Within r²SCAN+D3(BJ), Li₃As (lithium arsenide) in Fm-3m is found to have a Poisson's ratio from the Hill-averaged bulk and shear moduli of 0.156, a speed of sound (longitudinal, polycrystalline) of 5.757 km/s, a S-wave velocity of the polycrystalline material of 3.675 km/s and an elastic Debye temperature θD of 500.7 K.
SnHfSi₂O₈ in Pm was studied in PBEsol, where its formation energy from the elements equals -2.62 eV atom⁻¹.
δ-TiCu in P4/mmm (+1.2% uniaxial strain along [100]) was studied in PET-OMat-S (machine-learned potential), where its strain energy per atom equals -0.041 meV/atom and its uniaxial stress σ (positive in tension) equals -0.078 GPa.
GeSiN₂O in P2₁ (-1.2% biaxial strain in the (001) plane) was studied in PBE (remark: doubtful), where its harmonic average of the effective mass of holes over crystal directions equals 1.870 m_e.
Within PET-OMat-S (machine-learned potential), ordered Hf₀.₅Zr₀.₅O₂ in P-4m2 (+1% biaxial strain in the (001) plane) is found to have a strain energy per atom of 3.869 meV/atom and an average in-plane stress (tensile positive) of 5.352 GPa.
tungsten cobalt phosphide (W₄CoP) in P4/mcc was studied in PBE, where its calculated band gap equals 0.00 eV.
ordered Ba₀.₅Sr₀.₅NbO₃ in P4/mmm (at 20 GPa) was studied in LDA, where its DOS within ~0.2 eV of EF equals 0.224 states/eV per atom.
PbCdS2 in R-3m was studied in HSE06, where its calculated minimum vertical band gap equals 1.753 eV.
Within MACE-MPA-0 (machine-learned potential), ordered Ta₀.₅Nb₀.₅WMo in Amm2 (-0.8% biaxial strain in the (100) plane) is found to have a strain energy per atom of 3.815 meV/atom and an average in-plane stress (tensile positive) of -4.651 GPa.
Within PBE+D3, calcite-type cadmium carbonate (-2.4% biaxial strain in the (10-10) plane) is found to have a calculated band gap of 2.84 eV.
B2 ScCd was studied in r²SCAN, where its cell volume per atom equals 21.8 Å³ per atom.
As measured, unstrained La2WO6 (Pmn21) has a volume of 15.04 Å³/atom (298 K, diffraction). Within SevenNet-0 (machine-learned potential), lanthanum tungsten oxide (La₂WO₆) in P2₁2₁2₁ (+2% uniaxial strain along [010]) is found to have a cell volume per atom of 15.4 Å³ per atom.
iron nickel boride (FeNi₃B₂) in Fmm2 (+0.75% biaxial strain in the (100) plane) was studied in PBE, where its DOS within ~0.2 eV of EF equals 0.808 states/eV per atom, its DOS spin polarization near EF equals -28.82 %, its largest atomic spin magnetic moment equals 1.943 μ_B, its strain energy per atom equals 1.222 meV/atom and its average in-plane stress (tensile positive) equals 2.884 GPa.
Within PBEsol, tantalum chromium nitride (TaCrN₂) in P4/mmm is found to have a cell volume per atom of 9.7 Å³ per atom.
ordered In₀.₅Al₀.₅As₀.₈₇₅Sb₀.₁₂₅ in Pm was studied in PBE (remark: doubtful: the gap is so narrow that the bands may be inverted), where its electron band mass equals 0.03 m_e.
Within PBEsol, Ba₂CoB₆O₁₂ in R-3 is found to have a formation energy from the elements of -2.48 eV atom⁻¹.